Simulation summary

compound & space group & system & method & remark & magnetization M [μB per atom] & experiment \\
\hline
cubic NaTi4Ni3O12 & Im-3 & - & PBE+U & - & 0.2 & - \\
Co2HfSiGe & Pbcm & - & GGA-PBE & - & 0.0 & - \\
orthorhombic MnFe2Ni9 & Cmmm & +3% biaxial strain in the (100) plane & GGA-PBEsol & - & 1.2 & - \\
monoclinic LiNiP2 & P21/c & - & GGA-PBE & - & 0.0 & - \\
bcc Fe & Im-3m & at 4 GPa & RPBE & - & 2.2 & Fe (Im-3m) at ambient pressure: saturation moment per atom = 2.22 μB (ground state) \\
monoclinic Cd4Mn2Se3Te3 & Pm & -1.2% biaxial strain in the (001) plane & HSE & - & 0.8 & - \\
orthorhombic PbCr2Nb2O9 & Cmc21 & - & r²SCAN & - & 0.4 & - \\
YBiCr2O6 & R3 & on the lattice of BiSbCr2O6 & r²SCAN & - & 0.6 & - \\
rhombohedral Gd2GaAlO6 & R3 & - & HSE & - & 1.4 & - \\
NiAs-type chromium antimonide & - & - & DFT-LDA & - & 1.3 & - \\
MnBi2Te4 & - & two-dimensional crystal, +6% biaxial strain in its plane & GGA-PBE & - & 0.7 & - \\
monoclinic MnCoB2 & P21/m & - & GGA-PBEsol & not the ground state; doubtful & 0.0 & Co0.5Mn0.5B (alloy, Pnma): saturation moment per atom = 0.4245 μB (VSM) \\
rhombohedral Mn3FeSi4 & R3 & +3% shear strain between [1-100] and [0001] & GGA-PBEsol & - & 0.3 & - \\
WVSe4 & P-6m2 & - & GGA-PBEsol & - & 0.1 & - \\
rock-salt chromium mononitride & - & - & HSE & not the ground state & 1.5 & - \\
cubic Ta4Mn2B & Fd-3m & - & GGA-PBE & - & 0.1 & - \\